First-principles data

[PBEsol] tin hafnium oxide (SnHfO3) [R3m, #160], input structure in space group R3m: static permittivity = 24.7
[r2SCAN] Ge2Sn4SiC [Amm2, #38], uniaxial strain ∥ [100]: +1.6%: lowest optical phonon at the zone centre (negative if imaginary) = 47.90 cm⁻¹
[GFN1-xTB (tight binding)] Be3CdSeTe3 [R3m, #160]: volume = 23.3 Å³ per atom
[PBEsol] Ni-Au-Zn compound Ni2AuZn3 [P4/mmm, #123]: bulk modulus = 158 GPa
[PBEsol] In2ScAlO6 [R-3]: volume = 11.2 Å³ per atom
[PBEsol] CaAl2Si2-type BaMg2As2 [P-3m1, #164]: calculated smallest direct gap = 1.422 eV
[PBEsol] CsK2InCl6 [R3], -1% biaxial strain in the (0001) plane: energy relative to the unstrained cell = 0.513 meV/atom, mean in-plane stress, positive in tension = -0.243 GPa
[LDA] barium platinum fluoride (BaPtF6) [R-3m, #166]: energy of formation = -2.85 eV per atom
[PBEsol] V-Nb-Rh compound VNbRh6 [P4/mmm, #123] (remark: without LO-TO splitting): top optical phonon = 260 cm⁻¹
[MACE-MPA-0 (machine-learned potential)] Zn2GeO4 [Cmmm, #65]: energy of formation = -1.59 eV per atom
[r2SCAN] Mg-Ir-Ag-Al compound MgIrAgAl [F-43m, #216]: density = 9.618 g/cm³, mean distance to the nearest neighbour = 2.701 Å, lattice constant a = 6.237 Å, mean distance from the Ag site to its 8 nearest neighbours = 2.701 Å
[optPBE-vdW] H2Pb2SOI2 [Cm, #8]: energy of formation = -0.83 eV per atom
[r2SCAN] AlBNAs [R3m], -3% biaxial strain in the (11-20) plane, other dimensions held: calculated band gap = 0.33 eV
[HSE06] chalcostibite CuSbS2: volume = 21.0 Å³ per atom [measured: volume = 20.70 Å³/atom (diffraction)]
[PET-OMat-S (machine-learned potential)] SrNiCuSi [P63mc]: bulk modulus = 70 GPa
[RPA@r²SCAN] LaOs2Al2B [P4/mmm] (remark: doubtful: it includes the strain energy of another functional's geometry): energy of formation = -0.51 eV per atom
[PBEsol+DMFT] HfMoS3Te [P3m1, #156], under 4 GPa: largest lasting moment of a d shell in the paramagnet = 0.081 μB, largest instantaneous moment of a d shell = 1.741 μB, mass enhancement of the quasiparticles = 1.018
[r2SCAN] KRbPdO2 [C2/m]: calculated band gap = 1.68 eV
[r2SCAN] V-Mo-Zn compound V2MoZn [Immm, #71]: density of states within about 0.4 eV of the Fermi level = 0.856 states/eV per atom, highest zone-centre vibration of the computed cell = 289.5 cm⁻¹
[vdW-DF-cx] Ta-Nb-Mn-Fe compound Ta4Nb4MnFe [Cmmm, #65], uniaxial strain ∥ [010]: +0.8%: density of states within about 0.2 eV of the Fermi level = 0.779 states/eV per atom
[SevenNet-0 (machine-learned potential)] ordered Cs0.5Rb0.5Ga0.5In0.5O2 [P2/m, #10]: bulk modulus = 89 GPa
[PBEsol] ordered ZnGe0.5Si0.5N2 [I-42m, #121], uniaxial strain ∥ [001]: -3%: lowest optical phonon at the zone centre (negative if imaginary) = 184.8 cm⁻¹
[SOGGA11] Fe-In compound FeIn [Cmmm, #65]: volume = 19.3 Å³ per atom
[CHGNet 0.3.0 (machine-learned potential)] Au-In compound AuIn2 [Fm-3m, #225], uniaxial strain ∥ [110]: -0.75%: lowest optical phonon at the zone centre (negative if imaginary) = 62.77 cm⁻¹
[PBEsol] ordered Mg0.4Cd0.6Se0.6Te0.4 [R3m, #160], uniaxial strain ∥ [0001]: -1.2% (remark: without LO-TO splitting): top optical phonon = 311 cm⁻¹
[r2SCAN] Sc8S5O7 [C2, #5] (remark: doubtful): hole mass (harmonic mean over directions) = 0.832 m_e
[PBEsol] Pt4S3O [I-42m, #121]: volume = 16.7 Å³ per atom
[r²SCAN+SOC] W [Pm-3n, #223]: density of states within about 0.2 eV of the Fermi level = 0.332 states/eV per atom
[r2SCAN] Ti2N2Se [P-3m1, #164], using the Zr2N2Se cell parameters: density of states within about 0.2 eV of the Fermi level = 0.232 states/eV per atom
[PET-OMAD-S (machine-learned potential)] YGaO3 [R3c]: volume = 11.2 Å³ per atom
[PBEsol] ordered Cd0.25Hg0.25Zn0.5S [I-4, #82]: energy of formation = -0.62 eV per atom
[LDA] LiAlS2 [P-4m2]: shear modulus (Hill average) = 21.67 GPa, Young's modulus (Hill average) = 57.48 GPa, elastic constant C11 = 117.3 GPa, elastic constant C12 = 18.41 GPa, elastic constant C13 = 39.19 GPa